Calculated properties

Crystal	Symmetry	Functional	Result	lab value
anatase HfO$_2$	-	r²SCAN	modulus of rigidity 49.3 GPa; elastic modulus 136 GPa; Poisson's ratio (μ) 0.38; density ρ 8.32 g/cm^3; bulk modulus B 192 GPa; A$_U$ 2.1	HfO2 (P21/c): shear modulus = 109.2 GPa (powder, sonic resonance at room temperature); HfO2 (PbCl2 type, Pnma): bulk modulus = 340 GPa; HfO2 (monoclinic, P21/c): Young's modulus = 240 GPa (298 K); HfO2 (phase not stated): Poisson's ratio = 0.25 (bulk value), density = 10.2 g/cm³
C$_{11}$H$_{13}$NO$_2$	C2, monoclinic	r²SCAN+rVV10	volume 8.3 Å^3/atom	-
BaAl2O4	P6322	r²SCAN	modulus of rigidity 40.1 GPa; elastic modulus 105 GPa; Poisson's ratio (μ) 0.31; density ρ 4.07 g/cm^3; bulk modulus B 92.9 GPa; A$_U$ 0.72	BaAl2O4 (P63): density = 3.99 g/cm³
Fr2KZnF6	Fm-3m	r²SCAN	L* value 46; redness (a*) -24; color parameter b* 3; CIE 1976 a,b chroma 24	-
BiTiZr	Cmcm, orthorhombic	r²SCAN	net magnetization 0.31 μB/atom	-
GdB$_{12}$	Fm-3m, cubic	r²SCAN	d(log moment)/d(log volume) 0.01; bulk modulus B 221 GPa	-
PuTl$_2$Cl$_6$	P2$_1$/c, monoclinic	r²SCAN+U	minimum Pu–Cl interatomic distance 2.60 angstrom; minimum Tl–Cl interatomic distance 3.24 angstrom	-
SnZn$_3$Au$_4$Sr$_2$	P-4m2, tetragonal	r²SCAN	minimum Au–Zn interatomic distance 2.54 angstrom; minimum Au–Sn interatomic distance 2.74 angstrom; minimum Sr–Au interatomic distance 3.42 angstrom	-